Formula & Space group & Case & Functional & Calculated E_gap [eV] & experiment \\
\hline
Al2Se5 & C2/m & - & DD-r2SCANH & 2.27 & - \\
Sr2MgSb2 & Cmc21 & -2.4% uniaxial strain along [001], other dimensions held & TASK & 1.79 & - \\
Hg4Se3Te & R3m & - & SG4 & 0.00 & - \\
ilmenite-type MgGeO3 & R-3 & +1.5% biaxial strain in the (10-10) plane & ωB97X & 10.95 & unstrained MgGeO3 (Pbca): optical gap = 5.68 eV (polycrystal, 295 K, diffuse reflectance) \\
Ga2Se2S & Cm & - & PBE0+SOC & 2.40 & - \\
ScAl2CNO & R-3m & -1.5% [11-20] uniaxial strain & DFT-HSE06 & 0.95 & - \\
MoAlO4 & Cmmm & - & PBEsol+SOC & 0.00 & - \\
Ge5SSe2Te2 & R3m & biaxially strained by +2% in the (0001) plane & DFT-r2SCAN & 0.53 & - \\
In2AsSb & I-42d & - & optB88-vdW & 0.00 & InAs0.50Sb0.50 (alloy, zinc blende, F-43m): band gap = 0.11 eV (film, 5 K, magneto-infrared transmission) \\
Na2CaGeCl6 & R3 & biaxially strained by -2.25% in the (0001) plane & vdW-DF-C09 & 4.03 & - \\
ScAg2Zn3 & P6/mmm & - & HSEsol & 0.00 & - \\
ZrAuIn & F-43m & - & DFT (LDA) & 0.51 & - \\
Sr2Ge & Fm-3m & - & DFT-HSE06 & 0.77 & - \\
Mg2SSe & I-42d & - & DD-PBE0 & 4.62 & - \\
ScNaSe2 & R3m & on the lattice of ScAgSe2 & HISS & 2.95 & - \\
Zn2SSe & P-4m2 & at 4.5 gigapascals & DFT-PBEsol & 1.79 & - \\
AlGa3Sb2As2 & P3m1 & at 4 GPa & DFT-PBEsol & 0.00 & - \\
SnGeSi & P-3m1 & biaxially strained by +3% in the (0001) plane & DFT (LDA) & 0.00 & - \\
Ni2In-type CaF2 & - & - & DFT-r2SCAN & 6.94 & CaF2 (Fm-3m): band gap = 12.2 eV \\
cubic Laves phase TiCo2 & - & - & MS-PBEl & 0.00 & - \\
Li2Tl2STe3 & C2 & -0.5% biaxial strain in the (001) plane & DFT-HSE06 & 1.35 & - \\
Y2InCu3O6 & C2/m & at 4 gigapascals & MGGAC & 2.27 & - \\
PbZn4Te2Se3 & Cm & - & DFT-HSE06 & 2.07 & - \\
AgAlS2 & P3m1 & biaxially strained by +1.5% in the (0001) plane & PBEsol+D3(BJ) & 1.69 & unstrained AgAlS2 (I-42d): band gap = 3.13 eV (single crystal, room-temperature gap) \\
CsLaO2 & P6_3/mmc & - & r2SCANh & 4.11 & - \\
ScSi2NbO8 & I-4 & - & DSH+SOC & 5.42 & - \\
AgScIrPt & F-43m & - & DFT (LDA) & 0.00 & - \\
BaCaGa & P4/nmm & - & vdW-DF-cx & 0.00 & - \\
ZnGePSb & Cc & - & CAM-B3LYP & 3.53 & - \\
Hf2TiS6 & P-3m1 & +2% biaxial strain in the (0001) plane, other dimensions held & DD-RSH-CAM & 1.68 & - \\
Sn2PbSi5 & P-42m & -2.25% [001] uniaxial strain & DFT-PBEsol & 0.00 & - \\
Ta3Al5 & Cmmm & - & DFT-HSE06 & 0.00 & - \\